Calculated properties

Li$_{2}$TaNbO$_{6}$ (R3), (11$\bar{2}$0) in-plane biaxial strain of +1.5% by PBE -> calculated lowest direct band-gap energy E$_{dir}$ 3.452 eV
NaCuTe (P4/nmm) by PBEsol -> calculated lowest direct band-gap energy E$_{dir}$ 0.515 eV
PbAs$_{2}$O$_{6}$ (P$\bar{3}$1m), under 10 GPa pressure by HSE06 -> calculated lowest direct band-gap energy E$_{dir}$ 4.058 eV
SnPtS$_{4}$ (P2/m), (100) in-plane biaxial strain of +2% by GW (G0W0@PBE) -> calculated lowest direct band-gap energy E$_{dir}$ 1.538 eV
HfO$_{2}$ (hafnium dioxide) (P3$_{1}$21), strained +4.5% in shear between [11$\bar{2}$0] and [1$\bar{1}$00] by HSE06@PBE -> calculated lowest direct band-gap energy E$_{dir}$ 6.114 eV [observed: unstrained HfO2 (monoclinic, P21/c): smallest direct gap 5.61 eV (powder, 300 K, diffuse reflectance)]
ScAlIn$_{2}$N$_{4}$ (P2/m), (001) in-plane biaxial strain of +1% by HSE06 -> calculated lowest direct band-gap energy E$_{dir}$ 2.120 eV
ZrSe$_{2}$ (zirconium(IV) selenide), freestanding sheet, using the SnSe$_{2}$ cell parameters by HSE06 -> calculated lowest direct band-gap energy E$_{dir}$ 1.975 eV
ordered Hf$_{0.5}$Zr$_{0.5}$O$_{2}$ (R$\bar{3}$m), under 6 GPa pressure by PBEsol -> calculated lowest direct band-gap energy E$_{dir}$ 3.691 eV
Hf$_{2}$Ti$_{2}$S$_{4}$TeSe$_{3}$, freestanding sheet by revPBE (remark: doubtful: the gap is so narrow that the bands may be crossed or inverted) -> calculated lowest direct band-gap energy E$_{dir}$ 0.060 eV
TlGaSe$_{2}$ (thallium gallium selenide) (I4/mcm) by HSE06@PBE -> calculated lowest direct band-gap energy E$_{dir}$ 0.962 eV
Al5GaN6 (P4/mmm), on the lattice of Al5InN6 by MS2 -> calculated lowest direct band-gap energy E$_{dir}$ 2.781 eV
MgSn$_{2}$TeO$_{6}$ (Fm$\bar{3}$m), using the MgPb$_{2}$TeO$_{6}$ cell parameters by HSEsol -> calculated lowest direct band-gap energy E$_{dir}$ 3.199 eV